Calculated properties

La2ScAlO6 in I4/m (+3% biaxial strain parallel to (001)) was studied in r2SCAN, where its theoretical minimum direct energy gap equals 4.297 eV.
KLaTi2O6 in Pmm2 was studied in PBEsol, where its theoretical minimum direct energy gap equals 2.071 eV.
SnGeSe2 in Pmn21 was studied in rev-vdW-DF2, where its theoretical minimum direct energy gap equals 0.781 eV.
ordered Ge0.5Si0.5O2 in P2_1 (under uniaxial strain of -0.8% in the [001] direction) was studied in PBE0@PBE, where its theoretical minimum direct energy gap equals 6.883 eV.
Within r2SCAN+D3(BJ), Pb2CaI6 in P3m1 (-0.75% biaxial strain parallel to (0001)) is found to have a theoretical minimum direct energy gap of 2.775 eV.
Within GW (G₀W₀@PBE), NaLaHf2O6 in Fm-3m (remark: doubtful: the step to a band edge, which was taken from another method's bands, may not hold here) is found to have a theoretical minimum direct energy gap of 4.321 eV.
BaSr2Ti3O9 in P4/mmm (+3% [110] uniaxial strain, lateral dimensions fixed) was studied in LAK, where its theoretical minimum direct energy gap equals 2.578 eV.
Within GW (G₀W₀@PBE), ordered Mg0.25Cd0.75O in P3m1 is found to have a theoretical minimum direct energy gap of 0.614 eV.
ordered Sn0.25Ge0.5Si0.25O2 in Pmmm was studied in PBE0@PBE, where its theoretical minimum direct energy gap equals 3.716 eV.
Within HSE06, Ba2TiSnO6 in P4/mmm (+1% biaxial strain in the (001) plane) is found to have a theoretical minimum direct energy gap of 3.392 eV.
γ-Zn3P2O8 (under uniaxial strain of +1% in the [010] direction) was studied in HSE06@PBE, where its theoretical minimum direct energy gap equals 5.791 eV.
Experiment gives CaMoO4 (I41/a) a band gap of 3.79 eV (tetragonal scheelite, powder, UV-vis diffuse reflectance). scheelite-type calcium molybdate in I4_1/a was studied in PBEsol, where its theoretical minimum direct energy gap equals 3.280 eV.
Within mBJ, ordered Si0.5Ge2.5N4 in Pm (under uniaxial strain of -0.75% in the [001] direction) is found to have a theoretical minimum direct energy gap of 4.017 eV.
When SrTiO3 (Pm-3m) is measured, the smallest direct gap is 3.85 eV (spectroscopic ellipsometry at room temperature). Within PBEsol, cubic STO is found to have a theoretical minimum direct energy gap of 2.212 eV.
ordered In0.25Ga0.25Al0.5N in P-42m (under uniaxial strain of +0.8% in the [001] direction) was studied in HSE06@PBE, where its theoretical minimum direct energy gap equals 3.086 eV.
Within LAK, YScAl2N4 in Pmm2 (-0.75% biaxial strain parallel to (100)) is found to have a theoretical minimum direct energy gap of 1.623 eV.
Ca5Zn2O7 in C2/m was studied in HSEsol, where its theoretical minimum direct energy gap equals 4.869 eV.
Within HSE06@PBE, Sr3P4 in Fdd2 is found to have a theoretical minimum direct energy gap of 1.696 eV.
As measured, unstrained In2O3 (cubic, Ia-3) has a band gap of 2.8 eV. In2O3 (indium(III) oxide) in P3_121 ((11-20) biaxial strain, ε∥ = +1%, ε⊥ = 0) was studied in PBEsol, where its theoretical minimum direct energy gap equals 0.329 eV.
Within PBEsol, BaBPF10 in P-62m (+1.5% biaxial strain in the (0001) plane) is found to have a theoretical minimum direct energy gap of 7.261 eV.
Within PBE, InSc2N3 in P3m1 is found to have a theoretical minimum direct energy gap of 1.743 eV.
Rb2SeCl3I3 in R3m was studied in PBEsol, where its theoretical minimum direct energy gap equals 1.482 eV.
Within HSE06, In2AlSb3 in P3m1 is found to have a theoretical minimum direct energy gap of 0.459 eV.
Experiment gives unstrained SiC (3C, F-43m) a smallest direct gap of 6.0 eV (298 K). 8H-silicon carbide ((0001) biaxial strain, ε∥ = +3%, ε⊥ = 0) was studied in BLYP, where its theoretical minimum direct energy gap equals 3.110 eV.
LiBiHfZrO6 in I-4 was studied in HSE06@PBE, where its theoretical minimum direct energy gap equals 3.496 eV.
BiScO3 in P3m1 was studied in r2SCAN, where its theoretical minimum direct energy gap equals 1.798 eV.
Within HSE06, ordered GaTe0.25Se0.5S0.25 in P3m1 (-3% biaxial strain parallel to (0001)) is found to have a theoretical minimum direct energy gap of 1.329 eV.
ZrSiO4 in P4/nbm (+4.5% shear strain between [100] and [001]) was studied in r2SCAN, where its theoretical minimum direct energy gap equals 3.874 eV.
Within HSEsol, ordered In0.5Al0.5Sb0.75As0.25 in R3m (using the Ga2Al2Sb3As cell parameters) is found to have a theoretical minimum direct energy gap of 0.559 eV.
As measured, PbTe (Fm-3m) has a smallest direct gap of 0.32 eV (rocksalt, 300 K, direct). rocksalt lead telluride was studied in LDA (VWN), where its theoretical minimum direct energy gap equals 0.715 eV.
Within PBE0@PBE, Si2CN4 in Aea2 (+2.4% biaxial strain parallel to (001)) is found to have a theoretical minimum direct energy gap of 6.508 eV.
ordered Sn0.5Ge0.5O2 in I-4 was studied in HSE06@PBE, where its theoretical minimum direct energy gap equals 4.554 eV.